Computed values

DFT-r2SCAN run on SrH2 [Fm-3m], (110) surface, 8.3 Å film finished: CBM depth below vacuum = 1.55 eV
rev-vdW-DF2 run on Bi5SbSeTe8 [Cm], sheet, 2-layer stack finished: CBM depth below vacuum = 4.50 eV
PBE+D4 run on SiO2, (001) film, ca. 9 Å thick, outermost oxygen exchanged for selenium finished: CBM depth below vacuum = 4.06 eV
DFT-HSE06 run on ScInO3(0001) [R-3], 9.5 Å thick film finished: CBM depth below vacuum = 2.71 eV
DFT-PBEsol run on K2Na3Cl5(100) [I4/mmm], 6.3 Å thick film finished: CBM depth below vacuum = 1.76 eV
rev-vdW-DF2 run on Hf2ZrSe6 [C2/m], sheet, 1L finished: CBM depth below vacuum = 5.23 eV
DFT-PBE run on MgGeBr6, sheet finished: CBM depth below vacuum = 5.59 eV
DFT (LDA) run on GaBi, (110) film, approximately 9 Å thick finished: CBM depth below vacuum = 4.23 eV
DFT (LDA) run on GaBN2(11-20) [P3m1], 5.7 Å thick film finished: CBM depth below vacuum = 3.57 eV
rSCAN run on h-MgO [P63/mmc], (10-10) surface, 15.2 Å film finished: CBM depth below vacuum = 1.96 eV [experiment: MgO (Fm-3m): electron affinity 1 eV]
RPBE+D3 run on Cu2InAlO4 [R-3m], (11-20) surface, 6.1 Å film finished: CBM depth below vacuum = 3.98 eV
PBE0@PBE run on Sr2MgH6 [P-3m1], (10-10) surface, 4.7 Å film finished: CBM depth below vacuum = 0.82 eV
HSEsol run on GaAl2SbAs2(11-20) [P3m1], 8.4 Å thick film finished: CBM depth below vacuum = 3.98 eV
DFT-PBEsol run on Na4ZnCdS4(001) [I222], 21.8 Å thick film finished: CBM depth below vacuum = 2.74 eV
BLYP run on MgZn4SSe4(11-20) [R3m], 4.0 Å thick film finished: CBM depth below vacuum = 2.80 eV
PBE+D3(BJ) run on AlN, sheet finished: CBM depth below vacuum = 2.40 eV
HSE06@PBE run on HfSiO4(110) [F-43m], 8.7 Å thick film finished: CBM depth below vacuum = 4.71 eV
DFT (LDA) run on β-Ga2O3(100), 11.9 Å thick film finished: CBM depth below vacuum = 5.23 eV [experiment: electron affinity 4 eV (single crystal, (100) face, photoemission spectroscopy)]
DFT-PBEsol run on GaAlNAs(11-20) [P3m1], 3.6 Å thick film finished: CBM depth below vacuum = 3.27 eV
HSE06+D3(BJ) run on Bi2Te3 [R-3m], sheet, 2-layer stack finished: CBM depth below vacuum = 4.33 eV [experiment: Bi2Te3 (R-3m): electron affinity 5.2 eV]
DFT-HSE06 run on Al3AsSb2 [Imm2], (010) surface, 6.4 Å film finished: CBM depth below vacuum = 4.80 eV
HSE03 run on Ge3Si(100) [P-4m2], H-passivated thin film, t = 13.9 Å finished: CBM depth below vacuum = 3.34 eV
HSE06@PBE run on InGaSeTe [Cm], sheet, 1L (remark: doubtful) finished: CBM depth below vacuum = 3.98 eV
r²SCAN+D4 run on Sb2SeTe2 [R3m], sheet, 2-layer stack (remark: doubtful) finished: CBM depth below vacuum = 4.38 eV